Simulation summary

| crystal | symmetry | system | functional | remark | result | experimental value |
|---|---|---|---|---|---|---|
| RbTe2 | I4/mmm | - | r2SCAN, for the best-conducting or the mean polarisation | - | lowest plasmon energy (best-conducting or mean polarization) 4.09 eV | - |
| Nb4As3N | P63/mmc | (10-13) surface | DFT (r2SCAN) | - | surface energy σ 1.83 J/m2 | - |
| orthorhombic Au$_{2}$SbSn | Pmn2$_{1}$ | - | G₀W₀@r2SCAN | - | G0W0 quasiparticle lifetime of electrons 2 eV above the Fermi level 10.5 fs; mean free path for inelastic scattering of 2 eV electrons at the G0W0 level 7.3 nm; mean free path for inelastic scattering of 5 eV electrons at the G0W0 level 1.7 nm; inelastic lifetime τ of 2 eV holes in the G0W0 approximation 7.7 fs; hole IMFP at 2 eV (G0W0) 5.5 nm | - |
| orthorhombic GaIn$_{2}$N$_{3}$ | Cmc2$_{1}$ | (100) surface | r2SCAN+rVV10 | - | surface energy σ 1.84 J/m2 | - |
| Ba6Pt2TlBi | Amm2 | - | r2SCAN+rVV10 | - | theoretical E$_{g}$ 0.00 eV | - |
| orthorhombic Co$_{2}$Pt | Cmcm | - | DFT (r2SCAN) | - | volumetric mass density 13.84 g cm⁻³; signed distance to the hull of all other phases (positive above) 38 meV per atom; cohesive energy 5.13 eV per atom; total density of states (TDOS) at E$_{F}$ 0.74 per eV per atom | - |
| triclinic GaO$_{4}$V | P$\bar{1}$ | - | DFT (r2SCAN) | - | shear elastic modulus 49 GPa; Young's modulus (Y) 128 GPa | - |
| tetragonal AuCu$_{2}$Se$_{4}$V | P$\bar{4}$2m | - | DFT (r2SCAN) | - | mean atomic volume 23.4 A^3/atom | - |
| delafossite AgO$_{2}$Sc | - | start: r²SCAN | G₀W₀@r2SCAN | - | lowest direct r2SCAN+G0W0 bandgap 4.35 eV; E$_{g}$,dir − E$_{g}$ (G0W0 on r2SCAN) 0.64 eV | - |
| tetragonal As$_{2}$CdSi | I$\bar{4}$2d | temperature: 300 | Boltzmann equation in PET-MAD, on a structure that the potential relaxed and DFT didn't | - | direction-averaged lattice thermal conductivity at 300 K from the phonon BTE with a machine-learning interatomic potential 8.79 W m⁻¹ K⁻¹; κ$_{L}$ along the highest-κ$_{L}$ direction (BTE, MLIP, 300 K) 8.96 W m⁻¹ K⁻¹; Boltzmann-transport lattice thermal conductivity κ$_{l}$ along the poorest-conducting direction at 300 K from a machine-learned force field 8.45 W m⁻¹ K⁻¹; highest-to-lowest directional ratio of lattice thermal conductivity κ$_{l}$ at 300 K obtained by solving the BTE with a machine learning potential (MLP) 1.06; isotropic average of κ$_{l}$ at 300 K in the absence of isotopic disorder (MLFF-based Boltzmann transport calculation) 8.93 W m⁻¹ K⁻¹; mode-averaged relative phonon linewidth ⟨Γ/ω⟩ (MLFF + BTE, 300 K) 0.90 % | - |
| triclinic AgAl$_{4}$K$_{2}$NaS$_{8}$ | P$\bar{1}$ | (100) surface | r2SCAN+rVV10 | - | surface energy σ 0.51 J/m2 | - |
| Y4Cr2TaSbO14 | C2/m | - | a learned potential, at 300 K with vibrations, on a structure that the potential relaxed and DFT didn't | - | volume at 300 K from a machine-learned potential including vibrational effects 12.00 A^3/atom | - |
| tetragonal Al$_{14}$GeTa$_{2}$Zn$_{3}$ | P4/nmm | - | DFT (r2SCAN) | - | volumetric mass density 5.32 g cm⁻³; signed distance to the hull of all other phases (positive above) 74 meV per atom; cohesive energy 3.80 eV per atom; total density of states (TDOS) at E$_{F}$ 0.28 per eV per atom | - |
| monoclinic BiTl | P2$_{1}$/m | (011) surface | DFT (r2SCAN) | perhaps lowered by a distortion | surface energy σ 0.23 J/m2 | - |
| hexagonal BiCsO$_{3}$ | P6$_{3}$/mmc | - | BSE on r2SCAN | - | linear dichroism in O K-edge XAS 4.80 Mb; redshift of the first oxygen K-edge peak from the conduction band onset by the Bethe-Salpeter equation 1.5 eV | - |
| rhombohedral CsLaTe$_{2}$ | R$\bar{3}$m | (0001) surface | r2SCAN+rVV10 | - | surface energy σ 0.42 J/m2 | - |
| eulytine-type Bi$_{4}$Ge$_{3}$O$_{12}$ | - | - | hybrid DFT (HSE06) | - | theoretical E$_{g}$ 4.99 eV | band gap = 4.1 eV (eulytite, 298 K, approximate) |
| hexagonal CaSe | P6$_{3}$/mmc | (11$\bar{2}$4) surface | DFT (r2SCAN) | - | surface energy σ 0.67 J/m2 | - |
| orthorhombic Ag$_{4}$Ba$_{4}$K$_{2}$Li$_{2}$Po$_{3}$Te$_{9}$ | Pmm2 | wavelength: 633, thickness: 10 | DFT (r2SCAN) | - | reflectance difference between polarizations at 633 nm 39 points; a* minus b* in the CIE L*a*b* colour space 37 | - |
| orthorhombic CrCsF$_{3}$O$_{3}$V | Pnma | temperature: 300 | Boltzmann equation in the hybrid HSE06 | - | mean relative phonon linewidth at 300 K (HSE06) 2.6 %; off-diagonal share of the phonon thermal conductivity at 300 K calculated with HSE06 27 % | - |
| cubic Laves phase Co$_{2}$Lu | - | ISPIN = 1 | DFT (r2SCAN) | - | shear elastic modulus 61.5 GPa; Young's modulus (Y) 164 GPa | - |
| C-type O$_{3}$Tm$_{2}$ | - | - | hybrid DFT (HSE06) | 4f levels left out | theoretical E$_{g}$ 5.63 eV | band gap = 5.4 eV (optical edge) |
| trigonal AsP$_{2}$Ru$_{3}$Ti$_{3}$ | P3 | - | DFT (r2SCAN) | - | net magnetic moment μ 0.00 μB/atom | - |
| orthorhombic Be$_{2}$N$_{3}$P | Cmc2$_{1}$ | temperature: 300 | DFT (r2SCAN) | - | LTC in the direction of easiest heat flow at 300 K from the phonon Boltzmann equation at the r2SCAN level 134.44 W m⁻¹ K⁻¹; Tr(κ$_{L}$)/3 of the isotopically pure material at 300 K (BTE, r2SCAN functional) 113.35 W m⁻¹ K⁻¹; r2SCAN BTE 4ph share of heat-carrying phonon scattering at T = 300 K 2.8 %; phonon mean free path at 50% cumulative lattice thermal conductivity at 300 K (BTE, r2SCAN) 132.7 nm; κ$_{ph}$,a (300 K, r2SCAN BTE) 94.06 W m⁻¹ K⁻¹; BTE-calculated b-direction phonon thermal conductivity κ$_{ph}$ at 300 K in r2SCAN 110.94 W m⁻¹ K⁻¹ | - |